Calculated properties

GGA-PBE gives rhombohedral RbScS$_2$ (R$\bar{3}$m) a volume of 24.6 Å³/atom. Measurements on it find a volume of 23.98 Å³/atom (293 K, diffraction). GGA-PBE predicts that cubic GaTa$_4$Te$_4$Se$_4$ (F$\bar{4}$3m) has a volume of 24.5 Å³/atom. In the lab, GaTa4Te4Se4 (F-43m) shows a volume of 24.51 Å³/atom (295 K, diffraction). r2SCAN+rVV10 predicts that cubic N$_4$Te$_3$ (Fm$\bar{3}$m) has a volume of 20.6 Å³/atom. r²SCAN gives monoclinic Ba$_3$Fe$_3$O$_7$ (C2/c) a volume of 15.1 Å³/atom. r2SCAN+U+rVV10 predicts that MnFe3O5 (Cmcm) has a volume of 10.1 Å³/atom. r²SCAN predicts that tetragonal Rb$_2$PbCl$_2$F$_4$ (I4/mmm) has a volume of 27.3 Å³/atom. r²SCAN predicts that rhombohedral Cs$_2$Cr$_3$ThO$_{12}$ (R32) has a volume of 19.9 Å³/atom. GGA-PBE gives Ni3Mn2F10 (C2/m) a volume of 12.0 Å³/atom. r²SCAN predicts that Ti3TaC2N2 (R-3m) has a volume of 10.1 Å³/atom. HSE06 predicts that orthorhombic Mn$_2$SiO$_4$ (Pnma) has a volume of 11.6 Å³/atom. Measurements on it find a volume of 11.61 Å³/atom (diffraction). r²SCAN predicts that tetragonal LiGdCl$_4$ (I4$_1$/a) has a volume of 23.0 Å³/atom. When LiGdCl4 (I41/a) is measured, the volume is 22.91 Å³/atom (diffraction). r2SCAN+rVV10 gives rhombohedral Cu$_2$SnBr$_6$ (R$\bar{3}$) a volume of 27.0 Å³/atom.